Calculations on MgRuSe2 in P-3m1 with r2SCAN+rVV10 yield a heat of formation of -0.71 eV/atom. Calculations on monoclinic cesium barium niobium selenide (CsBaNbSe4) in P21/m with PBE yield a theoretical Eg (direct) of 1.85 eV. Calculations on rhombohedral intermetallic Mg9Bi8 in R-3m with r2SCAN+rVV10 yield a ρ of 6.52 g/cm^3, an energy of cohesion of 2.37 eV/atom and a total DOS at the Fermi energy of 0.179 per eV per atom. With HSE06, we obtain for tetragonal Zn2NCl in P-4m2 a theoretical Eg (direct) of 2.26 eV. When Zn2NCl (Pna21) is measured, the band gap is 3.21 eV. Calculations on K2CrP2 in Ibam with r2SCAN yield a total magnetic moment per atom of 0.00 μB per atom. Calculations on trigonal LiY2AsSe2 in P-3m1 with HSE06 yield a theoretical Eg (direct) of 2.22 eV, a ρ of 4.90 g/cm^3 and a decomposition energy (negative if stable) of 5 meV/atom. Calculations on orthorhombic neodymium samarium oxide (NdSmO3) in Ibca with r2SCAN yield a ρ of 6.77 g/cm^3 and a decomposition energy (negative if stable) of 2 meV/atom. With r2SCAN+U, we obtain for LiCrV6O8 in C2/m a theoretical Eg of 1.15 eV. Calculations on orthorhombic barium manganese fluoride (BaMnF4) in Cmc21 with PBE yield a ρ of 4.49 g/cm^3, a decomposition energy (negative if stable) of 2 meV/atom and an energy of cohesion of 4.85 eV/atom. In the lab, it shows a density of 4.59 g/cm³. With r2SCAN+U+rVV10, we obtain for hexagonal rubidium vanadium bromide (RbVBr3) in P63/mmc a total magnetic moment per atom of 0.00 μB per atom. Calculations on LiMn2O2F3 in Cmcm with r2SCAN+U yield a current spin polarization P (maximized over direction) of 0.0 %, a largest altermagnetic band splitting of 0.00 eV, a mean altermagnetic spin-splitting energy ⟨ΔE⟩ of 0.000 eV and an energy gain of the most stable altermagnetic configuration over the lowest non-altermagnetic one of -38.5 meV per magnetic atom. With r2SCAN, we obtain for hexagonal gadolinium niobium boride (GdNbB4) in P6/mmm a modulus of elasticity in shear of 212.7 GPa and a modulus of elasticity of 482 GPa. Calculations on trigonal CdAs2O6 in P-31m with r2SCANh yield a theoretical Eg (direct) of 4.54 eV, a ρ of 6.03 g/cm^3 and a decomposition energy (negative if stable) of -64 meV/atom. Calculations on hexagonal intermetallic LiMn6Ga2Sn4 in P6/mmm with r2SCAN yield a ρ of 6.81 g/cm^3, a decomposition energy (negative if stable) of 33 meV/atom, an energy of cohesion of 3.17 eV/atom and a total DOS at the Fermi energy of 0.56 per eV per atom. With PBEsol, we obtain for tetragonal potassium lithium magnesium hydride (K2Li2Mg3H10) in I4/mmm a total magnetic moment per atom of 0.00 μB per atom. Calculations on orthorhombic sodium lanthanum antimonide (Na3LaSb2) in Pmn21 with r2SCAN+rVV10 yield a total magnetic moment per atom of 0.00 μB per atom. With r2SCAN+rVV10, we obtain for monoclinic (C2H8N)2(Br2)Br2 in C2/m a total magnetic moment per atom of 0.00 μB per atom. With LDA, we obtain for hexagonal palladium thallium antimonide (Pd2TlSb) in P-6m2 a ρ of 11.31 g/cm^3 and a total DOS at the Fermi energy of 0.52 per eV per atom. With r2SCAN, we obtain for AgMgF5 in C2/c a ρ of 4.04 g/cm^3, a decomposition energy (negative if stable) of 19 meV/atom and an energy of cohesion of 3.57 eV/atom. Calculations on monoclinic strontium gold arsenide (Sr2AuAs) in P21/m with r2SCAN yield a heat of formation of -1.13 eV/atom. Calculations on triclinic SeO2 in P1 with r2SCAN+rVV10 yield a ρ of 3.69 g/cm^3, a decomposition energy (negative if stable) of 40 meV/atom and an energy of cohesion of 3.51 eV/atom. Experiment gives SeO2 (selenolite, P42/mbc) a density of 4.16 g/cm³ (calculated from X-ray cell). With r2SCAN+rVV10, we obtain for hexagonal potassium niobium technetium telluride (K2Nb3Tc3Te6) in P-6 a heat of formation of -0.67 eV/atom. Calculations on Cs2Ba2Cu3F12 in C2/m with PBE yield a theoretical Eg of 0.94 eV. With r2SCAN, we obtain for KPS3 in Immm a ρ of 2.08 g/cm^3, a decomposition energy (negative if stable) of -44 meV/atom and an energy of cohesion of 3.41 eV/atom. Calculations on Li2Cr3RuO8 in P4332 with r2SCAN+U yield a heat of formation of -2.12 eV/atom. With r2SCAN, we obtain for cubic NaOH in P213 a heat of formation of -1.40 eV/atom. As measured, NaOH (Cmcm) has a formation enthalpy of -427 kJ/mol (298 K). With r2SCAN+U+rVV10, we obtain for monoclinic MnNbBr4Cl2 in C2 a heat of formation of -1.24 eV/atom. Calculations on orthorhombic barium iron selenide (BaFe2Se4) in Cccm with r2SCAN yield a heat of formation of -1.03 eV/atom. Calculations on RbCuCl3 in Pbcn with r2SCAN+rVV10 yield a ρ of 3.44 g/cm^3, a decomposition energy (negative if stable) of 16 meV/atom and an energy of cohesion of 3.22 eV/atom. With r2SCAN, we obtain for orthorhombic sodium chromium fluoride (NaCr2F6) in Pmn21 a total magnetic moment per atom of 0.78 μB per atom. With r2SCAN, we obtain for CeNi9Si4 in I4/mcm a ρ of 7.62 g/cm^3, an energy of cohesion of 5.18 eV/atom and a total DOS at the Fermi energy of 0.86 per eV per atom. With r2SCAN+rVV10, we obtain for tetragonal silver beryllium chloride (Ag2BeCl4) in I-42m a heat of formation of -1.06 eV/atom.